Task: estimate the DFT (r2SCAN) result for the barium tungsten copper oxide Ba2WCuO6 in I4/mmm, No. 139 (+2% equibiaxial strain in (001)).
Answer: lattice strain perpendicular to the (001) planes -2.669 %

Q: What does DFT (r2SCAN) give for the yttrium nickel telluride Y5NiTe4 in I4/m, No. 87?
A: The enthalpy of formation is -1.33 eV per atom.

Q: What does PET-OMat-S (machine-learned potential) give for CuTi4Al5 in P4/mmm (+1.5% shear strain between [001] and [110])?
A: The elastic strain energy is 1.192 meV per atom and the shear stress τ is 1.637 GPa.

Task: estimate the hybrid DFT (HSE06) result for the palladium tungsten selenide Pd3WSe5 in R3, No. 146 (remark: doubtful: it includes the strain energy of another functional's geometry).
Answer: enthalpy of formation -0.05 eV per atom

Task: estimate the hybrid DFT (HSE06) result for Ag2HgSiSeTe3 in Cm, No. 8.
Answer: calculated E_g^dir 0.871 eV and directionally averaged hole effective mass (harmonic mean) 0.236 m_e

Task: estimate the DFT (PBEsol) result for Ti3TaC2N2 in R-3m, No. 166 (+1.5% equibiaxial strain in (10-10)).
Answer: cell parameter a 3.032 Å, c lattice constant 30.13 Å, D_calc 7.728 g/cm^3, nearest-neighbor distance averaged over all atoms 2.137 Å, shortest bond length from Ta to its first coordination sphere 2.194 Å and distance from tantalum to the furthest atom in its first coordination sphere 2.208 Å

Q: What does hybrid DFT (HSE06) give for Rb2SCl4Br2 in I4/mmm?
A: The CBM effective mass is 0.55 m_e.

Task: estimate the r2SCAN+SOC result for Ru3Si in Fm-3m.
Answer: total magnetic moment per atom 0.76 μB per atom

Task: estimate the PET-OMat-S (machine-learned potential) result for Ni3CuAl4 in Pmmm (remark: without LO-TO splitting).
Answer: highest Γ-point phonon frequency 343 1/cm

Q: What does PET-OMAD-S (machine-learned potential) give for zinc tin arsenide (ZnSnAs2) in Fdd2, No. 43?
A: The volume per atom is 25.1 Å³ per atom.
Experimentally, ZnSnAs2 (I-42d) has a volume of 25.04 Å³/atom (diffraction).

Task: estimate the r2SCAN+rVV10+SOC result for ScInS2 in P63/mmc.
Answer: CBM effective mass 0.42 m_e

Q: What does WC give for the iridium germanide IrGe in Pnma, No. 62?
A: The electronic density of states near the Fermi level (within about 0.2 eV) is 0.568 states/eV per atom.

Q: What does DFT (r2SCAN) give for ordered Ta0.5Nb0.5Mo4 in P4/m, No. 83 (+1% equibiaxial strain in (100))?
A: The c lattice constant is 3.206 Å, the D_calc is 10.63 g/cm^3, the nearest-neighbor distance averaged over all atoms is 2.733 Å, the shortest bond length from Ta to its first coordination sphere is 2.768 Å, the distance from tantalum to the furthest atom in its first coordination sphere is 2.800 Å and the lattice strain perpendicular to the (100) planes is -0.977 %.

Task: estimate the DFT (PBEsol) result for Sc2BC2 in I4/mmm, No. 139 (+0.75% equibiaxial strain in (001)).
Answer: lowest optical phonon frequency at Γ (imaginary shown as negative) 208.8 1/cm

Q: What does hybrid DFT (HSE06) give for the cesium lithium lutetium iodide Cs2LiLuI6 in P4/mmm, No. 123 (P4/mmm-ordered, unlike-pair fraction 33%)?
A: The volume per atom is 45.2 Å³ per atom.

Task: estimate the hybrid DFT (HSE06) result for Hf4B2GeZn in P-6m2, No. 187.
Answer: bulk modulus 107 GPa